Computed values

With PBEsol, we obtain for Pt7Ni2 (No. 162) (+2.4% (11-20) biaxial strain) (remark: without LO-TO splitting) a highest-frequency Γ mode without LO–TO splitting of 192 1/cm.
Calculations on ordered Zr0.5Ti0.5GeSb (No. 99) with PET-MAD-S 1.6 (machine-learned potential) (remark: without LO-TO splitting) yield a highest-frequency Γ mode without LO–TO splitting of 247 1/cm.
Calculations on CaIn2S3O (No. 8) (fixed CaBi2S3O cell) with r2SCAN (remark: without LO-TO splitting) yield a highest-frequency Γ mode without LO–TO splitting of 410 1/cm.
Calculations on WO3 (No. 113) (-2.25% (100) biaxial strain) with HISS (remark: without LO-TO splitting) yield a highest-frequency Γ mode without LO–TO splitting of 1122 1/cm.
Calculations on TiIrRhIn (No. 119) (-0.5% (001) biaxial strain) with r2SCAN (remark: without LO-TO splitting) yield a highest-frequency Γ mode without LO–TO splitting of 246 1/cm.
With r2SCAN, we obtain for In2GaP2Sb (No. 156) (remark: without LO-TO splitting) a highest-frequency Γ mode without LO–TO splitting of 322 1/cm.
Calculations on Al7As5Sb2 (I-4m2) with PBEsol (remark: without LO-TO splitting) yield a highest-frequency Γ mode without LO–TO splitting of 369 1/cm.
With SevenNet-0 (machine-learned potential), we obtain for Hf3Pb (No. 63) (remark: doubtful; without LO-TO splitting) a highest-frequency Γ mode without LO–TO splitting of 112 1/cm.
Calculations on AuAg (P-6m2) with r2SCAN (remark: without LO-TO splitting) yield a highest-frequency Γ mode without LO–TO splitting of 156 1/cm.
With LDA, we obtain for ordered Si0.125Ge0.875 (No. 115) (remark: without LO-TO splitting) a highest-frequency Γ mode without LO–TO splitting of 394 1/cm.
Calculations on Mn2B2Si (No. 65) with PBEsol (remark: without LO-TO splitting) yield a highest-frequency Γ mode without LO–TO splitting of 959 1/cm.
With r2SCAN, we obtain for AgMn2TlTe4 (No. 121) (remark: without LO-TO splitting) a highest-frequency Γ mode without LO–TO splitting of 187 1/cm.
With EAM (force field), we obtain for MgZrNi4 (No. 216) (remark: without LO-TO splitting) a highest-frequency Γ mode without LO–TO splitting of 352 1/cm.
With r2SCAN, we obtain for Fe3Si (No. 225) (-1.6% [001] uniaxial strain) (remark: without LO-TO splitting) a highest-frequency Γ mode without LO–TO splitting of 349 1/cm.
With PBEsol, we obtain for ordered BeZnS0.5Te1.5 (No. 115) (remark: without LO-TO splitting) a highest-frequency Γ mode without LO–TO splitting of 490 1/cm.
Calculations on Ir4P4TeSe3 (R3) (on the lattice of Ir4As4TeSe3) with PET-OMAD-S (machine-learned potential) (remark: without LO-TO splitting) yield a highest-frequency Γ mode without LO–TO splitting of 374 1/cm.
With r2SCAN+D3(BJ), we obtain for Sn2ZrSe6 (R-3) (remark: without LO-TO splitting) a highest-frequency Γ mode without LO–TO splitting of 249 1/cm.
With r2SCAN+rVV10, we obtain for Hf3SSeTe4 (P3m1) (remark: without LO-TO splitting) a highest-frequency Γ mode without LO–TO splitting of 272 1/cm.
Calculations on NiRhAl2 (No. 160) with HSE06 (remark: without LO-TO splitting) yield a highest-frequency Γ mode without LO–TO splitting of 397 1/cm.
With HSE06, we obtain for Rh2ZnAl (Fm-3m) (remark: without LO-TO splitting) a highest-frequency Γ mode without LO–TO splitting of 300 1/cm.
Calculations on TiRu2Sn (No. 225) (fixed ZrRu2Sn cell) with LDA (remark: without LO-TO splitting) yield a highest-frequency Γ mode without LO–TO splitting of 195 1/cm.
Calculations on Bi4Se3 (No. 166) with r2SCAN+D3(BJ) (remark: without LO-TO splitting) yield a highest-frequency Γ mode without LO–TO splitting of 170 1/cm.
Calculations on MgSiPAs (No. 24) with PET-MAD-S 1.6 (machine-learned potential) (remark: without LO-TO splitting) yield a highest-frequency Γ mode without LO–TO splitting of 451 1/cm.
With r2SCAN, we obtain for TiNb2Mn3 (No. 123) (+0.5% [100] uniaxial strain) (remark: without LO-TO splitting) a highest-frequency Γ mode without LO–TO splitting of 308 1/cm.
With r2SCAN, we obtain for ordered Hg0.25Cd0.75S (No. 160) (remark: without LO-TO splitting) a highest-frequency Γ mode without LO–TO splitting of 294 1/cm.
In the lab, CdS (F-43m) shows a highest zone-centre phonon of 246 cm⁻¹ (film, 4.1 nm, 100 K, in situ resonant Raman). Calculations on CdS (No. 186) with MACE-MPA-0 (machine-learned potential) (remark: without LO-TO splitting) yield a highest-frequency Γ mode without LO–TO splitting of 275 1/cm.
With r2SCAN, we obtain for InB5P6 (No. 146) (remark: without LO-TO splitting) a highest-frequency Γ mode without LO–TO splitting of 768 1/cm.
Calculations on Bi2O2Te (No. 139) (-1.6% (001) biaxial strain) with HSE06 (remark: without LO-TO splitting) yield a highest-frequency Γ mode without LO–TO splitting of 421 1/cm.
With HSE06, we obtain for PdP2O6 (No. 53) (+3% strain along [100], no Poisson relaxation) (remark: without LO-TO splitting) a highest-frequency Γ mode without LO–TO splitting of 1224 1/cm.
Calculations on VGeSb (No. 107) (fixed VGeAs cell) with N12 (remark: without LO-TO splitting) yield a highest-frequency Γ mode without LO–TO splitting of 305 1/cm.
Calculations on Nb2W2C3 (No. 160) with PET-OMAD-S (machine-learned potential) (remark: without LO-TO splitting) yield a highest-frequency Γ mode without LO–TO splitting of 706 1/cm.
Calculations on KAsF6 (No. 148) with WC (remark: without LO-TO splitting) yield a highest-frequency Γ mode without LO–TO splitting of 660 1/cm.